First-principles data

manganese cobalt iridium silicide Mn3Co2IrSi6 (#12)
functional: MACE-MPA-0 (machine-learned potential)
average volume per atom: 10.9 Å³ per atom

AsBi2Ni4P3Sb2 (#1)
functional: r²SCAN
average volume per atom: 17.7 Å³ per atom

AsIn4NSb2 (#6)
functional: PET-OMat-S (machine-learned potential)
average volume per atom: 28.7 Å³ per atom

Hf3V intermetallic (#225)
functional: PET-OMat-S (machine-learned potential)
average volume per atom: 20.3 Å³ per atom

vanadium aluminum nitride V2AlN (#166)
functional: r²SCAN
average volume per atom: 11.7 Å³ per atom

Ti8Zn intermetallic (#139)
functional: PBEsol
average volume per atom: 16.2 Å³ per atom

magnesium manganese tin bromide Mg3MnSn2Br18 (#2)
functional: r²SCAN
average volume per atom: 28.0 Å³ per atom

As2Cr3Hf3P (#174)
functional: MACE-MPA-0 (machine-learned potential)
remark: doubtful: it relaxed to a cell whose proportions differ from the given one's by over 8%
average volume per atom: 15.3 Å³ per atom

As2SSc6Se3 (#5)
functional: r²SCAN
average volume per atom: 20.0 Å³ per atom

barium platinum germanide BaPtGe3 (#42)
functional: r²SCAN
average volume per atom: 21.6 Å³ per atom
experiment: BaPtGe3 (I4mm): volume 21.31 Å³/atom (293 K, diffraction)

indium monotelluride (#140)
functional: PBEsol
average volume per atom: 30.5 Å³ per atom
experiment: InTe (Fm-3m): volume 29.22 Å³/atom (diffraction)

Ba2O5S (#5)
functional: MACE-MPA-0 (machine-learned potential)
average volume per atom: 18.6 Å³ per atom

CsTl2NbTe4 (I-42m)
functional: r²SCAN
average volume per atom: 40.7 Å³ per atom

BiCsSTe (#160)
functional: HSE06
average volume per atom: 35.5 Å³ per atom

GeSiW (#42)
functional: r2SCAN+rVV10
average volume per atom: 14.1 Å³ per atom

magnesium vanadium oxide MgVO3 (#63)
functional: PET-OMat-S+D3(BJ) (machine-learned potential)
average volume per atom: 14.2 Å³ per atom
experiment: MgVO3 (Cmmm): volume 13.88 Å³/atom (diffraction)